{"compound": "hexagonal Be3Al2Si6O18", "space_group": "P6/mcc, No. 192", "method": "GGA-PBEsol", "V/N [Å³ per atom]": 11.8, "measured": "volume 11.63 Å³/atom (diffraction)"}
{"compound": "Ni2ZrAl", "space_group": "Fm-3m", "method": "optB88-vdW", "heat of formation [eV per atom]": -0.63}
{"compound": "cubic Sc2O3", "space_group": "Ia-3, No. 206", "method": "AM05", "unit-cell parameter a [Å]": 9.798, "measured": "a = 9.845 Å (cubic)"}
{"compound": "cubic KB6", "space_group": "Pm-3m, No. 221", "method": "BLYP", "V/N [Å³ per atom]": 10.9}
{"compound": "cubic NdB6", "space_group": "Pm-3m, No. 221", "method": "r2SCAN0", "c33 [GPa]": 501, "c44 [GPa]": 70.9, "c66 [GPa]": 70.9, "measured": "C44 59 GPa (single crystal, 200 K, ultrasonic)"}
{"compound": "orthorhombic Ba2YGaTe5", "space_group": "Cmc21, No. 36", "method": "r2SCAN meta-GGA", "unit-cell parameter a [Å]": 4.493, "b-axis length [Å]": 20.487, "cell length c [Å]": 14.293, "measured": "a = 4.441, b = 20.035, c = 14.053 Å (153 K, diffraction, on the paper's own axes)"}
{"compound": "monoclinic Sb5O7I", "space_group": "P21/c, No. 14", "method": "B3LYP", "V/N [Å³ per atom]": 23.4, "measured": "volume 19.20 Å³/atom (diffraction)"}
{"compound": "cubic RbCoF3", "space_group": "Pm-3m, No. 221", "method": "r2SCAN0", "calculated energy gap [eV]": 6.73}
{"compound": "spinel ZnSc2S4", "method": "HSE06 hybrid DFT", "unit-cell parameter a [Å]": 10.510, "measured": "a = 10.483 Å (spinel)"}
{"compound": "triclinic Hg7InS6Cl5", "space_group": "P-1, No. 2", "method": "GGA-PBEsol", "heat of formation [eV per atom]": -0.49}
{"compound": "CsGdZnTe3", "space_group": "Cmcm", "method": "PBE+D3", "remark": "in its own antiferromagnetic order", "net magnetization [Bohr magnetons per atom]": 0.00}
{"compound": "rock-salt LiI", "system": "structure relaxed with r2SCAN+rVV10", "method": "r2SCAN+rVV10 with independent particles and r2SCAN+rVV10's gap, at 589 nm", "index of refraction": 2.11, "birefringence": 0.000, "measured": "refractive index 1.955 (NaCl type, at 589 nm, 291 K)"}